Calculated properties

formula	space group	functional	remark	formation energy per atom [eV atom⁻¹]	expt.
WGeSi2O8	P3m1, no. 156	revTPSS	doubtful: it includes the strain energy of another functional's geometry	-2.06	-
InGaTe2	P-3m1	DFT (LDA)	doubtful: it includes the strain energy of another functional's geometry	-0.30	-
Zn2SnGeO6	R3	SevenNet-0 (machine-learned potential)	-	-1.56	-
Ge3C	P21/m, no. 11	DFT-PBE	-	0.83	-
YGa2AlAs4	Pm, no. 6	DFT (LDA)	-	-0.41	-
Mg14SiAs	Amm2	SevenNet-l3i5 (machine-learned potential)	-	0.01	-
SnPbSSe	R3m, no. 160	DFT-r2SCAN	-	-0.53	-
bismuth phosphide	F-43m, no. 216	DFT-PBEsol	-	0.41	-
K4Ni7Si2	R-3m, no. 166	DFT-PBE	-	0.25	-
YSc2Al2N5	R3m, no. 160	DFT (LDA)	doubtful: it includes the strain energy of another functional's geometry	-2.08	-
PbSi5C6	P3m1, no. 156	DFT-PBE	-	0.17	-
Co2PdNi	P-6m2	RPBE	doubtful: it includes the strain energy of another functional's geometry	0.09	-
La5Sb3	P63/mcm	PET-OMAD-S (machine-learned potential)	-	-0.97	formation enthalpy = -853.7 kJ/mol (300 K, direct-reaction isoperibol calorimetry)
SnGeSSe3	P3m1, no. 156	PET-OMat-S+D3(BJ) (machine-learned potential)	-	-0.29	-
SiGe	Cm, no. 8	PET-OMat-S (machine-learned potential)	-	0.02	-
SnSi3C2Ge2	Pmm2, no. 25	DFT-PBEsol	-	0.36	-